PBE run on NiSi2 [Fm-3m], -3% uniaxial strain along [001] finished: volume = 13.5 Å³/atom; vs measured: unstrained NiSi2 (Fm-3m): volume = 13.17 Å³/atom (diffraction)
optB88-vdW run on NiPt [Pm-3m], at 1.5 GPa finished: volume = 13.3 Å³/atom
PBE run on Si6Ta2V [C222], +1.5% biaxial strain in the (001) plane finished: longest distance from Si to its first shell of neighbours = 2.907 Å, strain normal to the (001) plane = -0.505 %
r²SCAN+D3(BJ) run on CdSn2ZnO4 [Pmm2] finished: longest distance from Sn to its first shell of neighbours = 2.185 Å
PBEsol run on AgAlCoCu [I-4m2], +1% biaxial strain in the (001) plane finished: strain normal to the (001) plane = -1.518 %
r2SCAN run on GeSn [Pmna], +1% biaxial strain in the (001) plane, other dimensions held finished: mean distance to the nearest neighbour = 2.585 Å, shortest distance from Sn to its first shell of neighbours = 2.670 Å, longest distance from Sn to its first shell of neighbours = 2.842 Å
LDA run on L12 TiZn3 [Pm-3m] finished: density of states within about 0.2 eV of the Fermi level = 0.749 states/eV per atom, mean Fermi velocity = 3.677 10⁵ m/s
r2SCAN run on NV2 [P-3m1] finished: density of states within about 0.2 eV of the Fermi level = 0.570 states/eV per atom, mean Fermi velocity = 4.084 10⁵ m/s
PBE run on thortveitite (Sc2Si2O7) [C2/m] finished: density = 3.295 g/cm³, mean distance to the nearest neighbour = 1.724 Å, lattice constant a = 6.558 Å, lattice constant b = 8.590 Å, lattice constant c = 4.737 Å, β of the conventional cell = 102.9 °; vs measured: density = 3.3 g/cm³ (thortveitite), a = 6.503, b = 8.498, c = 4.682 Å (structure refinement, on the paper's own axes)
PBEsol run on ilmenite O3SnZn finished: calculated smallest direct gap = 1.309 eV; vs measured: optical gap = 3.7 eV (at an unstated temperature, by optical absorption)
PBEsol run on Ge3O8Ti [Immm], on the lattice of SiGe3O8 finished: hole mass (harmonic mean over directions) = 1.361 m_e
r2SCAN run on CuGeIn2O6 [P-6m2], +1.2% biaxial strain in the (0001) plane finished: volume = 11.8 Å³/atom
MACE-MPA-0 (machine-learned potential) run on Be5CdO6 [Cm] finished: volume = 8.9 Å³/atom
PBEsol run on CoNiSi2W8 [P422], -1.5% biaxial strain in the (001) plane finished: strain normal to the (001) plane = 1.220 %
CHGNet 0.3.0 (machine-learned potential) run on wurtzite AlSb, +1.6% biaxial strain in the (0001) plane finished: energy relative to the unstrained cell = 3.263 meV/atom, mean in-plane stress, positive in tension = 0.919 GPa
PBE+U run on CuF4Ni [Cmmm] finished: largest spin moment on one atom = 1.853 μB